Calculated properties

[HSE06 hybrid DFT] SrZn2AlGe (I4mm): calculated band gap Eg = 0.00 eV
[DD-r2SCANH] Ca₂CdTe₃ (P-3m1): calculated band gap Eg = 2.18 eV
[AM05] La₂PtGe₃ (Pmm2): calculated band gap Eg = 0.00 eV
[HSE06 hybrid DFT] In2Al2P3Sb (R3m): calculated band gap Eg = 1.18 eV
[HSE06 hybrid DFT] TiAu₄ (I4/m), +1.5% strain along [100], no Poisson relaxation: calculated band gap Eg = 0.00 eV
[v2-sregTM] CuAgHgGeS₄ (I-4): calculated band gap Eg = 0.17 eV
[mBJ] Co4P4SeS3 (R3): calculated band gap Eg = 1.50 eV
[HSE06 hybrid DFT] Mg₄GeSe₅ (I4/m), biaxial ε∥ = +1.5%, (001) plane: calculated band gap Eg = 1.49 eV
[SOGGA] NaInS₂ (P3m1): calculated band gap Eg = 1.81 eV; vs observed: NaInS2 (R-3m): band gap = 2.3 eV
[HSE06 hybrid DFT] NaLiCdO₂ (C2/m), biaxial ε∥ = +0.75%, (001) plane: calculated band gap Eg = 2.43 eV
[HSE06 hybrid DFT] AgZn₃InSe₅ (P1): calculated band gap Eg = 1.74 eV
[r2SCAN meta-GGA] LuNi2B2C (I4/mmm): calculated band gap Eg = 0.00 eV; vs observed: band gap = 0 eV (a metal, no gap)
[DFT (PBEsol)] SrHg₂Sn₂ (I4/mmm): calculated band gap Eg = 0.00 eV
[HSE06 hybrid DFT] CdInPS (R3m), +2.4% strain along [0001], no Poisson relaxation: calculated band gap Eg = 1.39 eV
[SCAN] BaMgAg2Al (I-4m2): calculated band gap Eg = 0.00 eV
[HSE06 hybrid DFT] Fe₂Pd₅Pt (I4/mmm): calculated band gap Eg = 0.00 eV
[HSE06 hybrid DFT] K₂Li₂TiSe₄ (C222), shear strain of +2.25% between the [100] and [001] directions: calculated band gap Eg = 2.70 eV
[HSE06 hybrid DFT] Ga₄AlBN₆ (R3), external pressure of 8 GPa: calculated band gap Eg = 4.36 eV
[SCAN+rVV10] ordered Mg₀.₇₅Zn₀.₂₅O (Pm-3m), external pressure of 5 GPa: calculated band gap Eg = 3.15 eV
[HISS+SOC] Ga₃Al₃B₂As₈ (R3m), same cell size and shape as Ga₃Al₃B₂P₈: calculated band gap Eg = 1.17 eV
[DFT (PBEsol)] TiNb₃B₄ (Cm): calculated band gap Eg = 0.00 eV
[r2SCAN meta-GGA] HfNb₂MoO₆ (R3), same cell size and shape as HfV₂MoO₆ (remark: doubtful: the cells may be in different spin or electronic states, so their differences needn't come from the stated change): calculated band gap Eg = 0.00 eV
[PBE0] tetragonal LaVO₄ (I4₁/amd): calculated band gap Eg = 5.29 eV; vs observed: LaVO4 (monoclinic monazite, P21/c): band gap = 3.4 eV (powder, 300 K, diffuse reflectance)
[evGW0@r2SCAN] CuI (C2/m): calculated band gap Eg = 2.87 eV; vs observed: CuI (γ, F-43m): band gap = 3.1 eV (direct)